B4C (boron carbide) (space group Cm) was studied in derived from HSE06, and from the study of doping limits (r2SCAN, against HSE06's band edges), where its energy difference between the n-type and p-type doping limits equals 2.05 eV.
IrSb2 (space group P21/c) was studied in r²SCAN, where its E_f equals -0.43 eV atom⁻¹.
Within r2SCAN+rVV10, Ag16Sn7WTe16Se8 (space group Pm) is found to have a mass density of 6.11 g/cm³, an energy relative to competing phases of 105 meV/atom and a crystal binding energy relative to isolated atoms of 3.14 eV atom⁻¹.
TaNbO4 (space group Cmmm) was studied in r²SCAN, where its mass density equals 7.95 g/cm³, its energy relative to competing phases equals 96 meV/atom, its crystal binding energy relative to isolated atoms equals 7.08 eV atom⁻¹ and its DOS at the Fermi level equals 0.45 per eV per atom.
The point defect Zn(i) in Be2Sn2AsP3 (space group C2) was studied in the study of a defect in HSE06 (with r2SCAN's lattice and size correction), where its HSE06 donor ionization energy equals 0.32 eV and its deepest defect energy level above the VBM or below the CBM, whichever is closer (DFT-HSE06) equals 0.64 eV.
The (0001) surface of Sc4TiN4 (space group R-3m) was studied in r²SCAN, where its γ_surf equals 1.69 J m-2.
Within r²SCAN, the (001) surface of PrCuGe2 (space group Cmcm) is found to have a γ_surf of 0.95 J m-2.
Within r²SCAN, cubic BaTiO3 (space group Pm-3m) is found to have a mass density of 6.08 g/cm³ and a crystal binding energy relative to isolated atoms of 6.45 eV atom⁻¹. When BaTiO3 (Pm-3m) is measured, the density is 6.02 g/cm³ (cubic).
Within r2SCAN+rVV10, CaCN2 (space group R-3m) is found to have a net spin moment of 0.00 Bohr magnetons per atom.
The (001) surface of Y4Sn2C (space group I4/mmm) was studied in r²SCAN, where its DFT-r2SCAN adsorption energy of atomic hydrogen equals 0.383 eV, its ΔE_CO* (r2SCAN) equals -0.77 eV and its E_ads(H) − E_ads(CO) (r²SCAN) equals 1.15 eV.
Within r²SCAN, Al28BC21 (space group R3) (ISPIN = 1) is found to have an atomic volume of 11.2 Å³ per atom.
Sc2PdGa8 (space group P4/mmm) was studied in r²SCAN, where its atomic volume equals 17.1 Å³ per atom.
Within r²SCAN, the (102) surface of CaAs2S2F4 (space group I4/mmm) (remark: perhaps lowered by a distortion) is found to have a γ_surf of 0.07 J m-2.
The (10-10) surface of hexagonal cadmium sulfide was studied in r2SCAN+rVV10, where its CBM depth below vacuum (semi-local functional) equals 4.68 eV and its ionisation energy I at the semilocal level equals 6.33 eV. In experiments on CdS (P63mc), the electron affinity is 4.6 eV and the ionisation energy is 7.26 eV (photoemission).
PdGa (space group Pnma) (ISPIN = 1) was studied in r²SCAN, where its E_f equals -0.56 eV atom⁻¹. In the lab, PdGa (P213) shows a formation enthalpy of -143.2 kJ/mol, or -0.7421 eV/atom (powder, direct synthesis calorimetry).
Within r²SCAN, pyrochlore calcium pyroantimonate is found to have an E_f of -2.33 eV atom⁻¹.